DFT results

Ti2CoIrGe2 (space group Pmc2_1, no. 26) / LDA / volume 14.0 Å³ per atom
Ag2HgSnS2Se2 (space group Cm, no. 8) / B3PW91 / reflectance at 589 nm 24.42 % / refractive index at 589 nm 2.872 / refractive index at 193 nm 2.144 / extinction coefficient at 193 nm 1.317
magnesium gallium oxide (space group Pnma, no. 62) / GGA-PBEsol / mean electron mass 0.26 electron masses
Ba2FeH6 (space group Fm-3m, no. 225) / r²SCAN / hole mass (harmonic mean over directions) 7.348 m_e / median energy of the optical transitions 7.250 eV
InBiSe2 (space group R3m, no. 160), under uniaxial strain of +1% in the [1-100] direction / rVV10 (remark: doubtful: the gap is so narrow that the bands may be inverted) / hole mass (harmonic mean over directions) 0.124 m_e
SrPb2Br6 (space group R-3m, no. 166) / rVV10 / mean electron mass 0.43 electron masses
Mn3Cu3Se8 (space group R-3m, no. 166), FM configuration / WC / volume 19.6 Å³ per atom
NiIrPt4Al8 (space group P2/m, no. 10) / LDA / computed band gap 0.00 eV
Ce2FeNiN (space group P4/mmm, no. 123) / rMS-RPBEl / volume 17.1 Å³ per atom
kesterite-type CZGeS / HSE / lattice constant a 5.355 Å / lattice constant c 10.56 Å / density 4.315 g/cm³ / mean distance to the nearest neighbour 2.275 Å [measured: a = 5.342, c = 10.51 Å (X-ray diffraction); Cu2ZnGeS4 (tetragonal): density 4.3561 g/cm³ (from lattice parameters, X-ray)]
InB6As7 (space group R3) / evGW@r2SCAN / computed smallest direct gap 2.878 eV
CsSbN2 (space group Fd-3m, no. 227) / MACE-MPA-0 (machine-learned potential) / volume 22.6 Å³ per atom
MgCd2Zn2O5 (space group P1) / vdW-DF / mean electron mass 0.17 electron masses
Ag6AlIn3 (space group Cm, no. 8) / GGA-PBEsol (remark: doubtful) / density of states within about 0.2 eV of the Fermi level 0.307 states/eV per atom
PtCu2Al4 (space group C2/m, no. 12) / r²SCAN / computed band gap 0.00 eV
C6H6N2O2Te (space group P-1, no. 2), at 1.5 gigapascals / PET-OMat-S+D3(BJ) (machine-learned potential) / lowest optical phonon at the zone centre (negative if imaginary) 55.68 cm⁻¹
2H-LiTaSe2 / SevenNet-0 (machine-learned potential) / lowest optical phonon at the zone centre (negative if imaginary) 24.29 cm⁻¹
MoSn2S2Se4 (space group P3m1, no. 156), at 3 gigapascals / rev-vdW-DF2 / reflectance at 589 nm 41.96 % / refractive index at 589 nm 4.122 / extinction coefficient at 589 nm 1.475 / refractive index at 193 nm 1.589 / extinction coefficient at 193 nm 2.397
Nb3Al2Mo4 (space group P-3m1), -1.5% uniaxial strain along [1-100] / r²SCAN / density of states within about 0.2 eV of the Fermi level 0.581 states/eV per atom / energy relative to the unstrained cell 2.050 meV/atom / uniaxial stress, positive in tension -2.783 GPa
SnGe4Si7 (space group Cm) / GFN1-xTB (tight binding) / transverse speed of sound in a polycrystal 3.175 km/s / elastic Debye temperature 368.4 K
YTiF6 (space group Fm-3m, no. 225) / SevenNet-l3i5 (machine-learned potential) / lowest optical phonon at the zone centre (negative if imaginary) 23.61 cm⁻¹
Pb4Sn2Se5Te (space group P3m1, no. 156) / HSE / computed band gap 0.45 eV
ZrSnSe4, two-dimensional crystal, -1% equibiaxial in-plane strain / r²SCAN / mean distance to the nearest neighbour 2.689 Å / height between the outermost atoms 3.188 Å / shortest distance from Zr to its first shell of neighbours 2.687 Å / longest distance from Zr to its first shell of neighbours 2.736 Å
Sr8CuN4 (space group R-3m, no. 166) / N12 / volume 27.6 Å³ per atom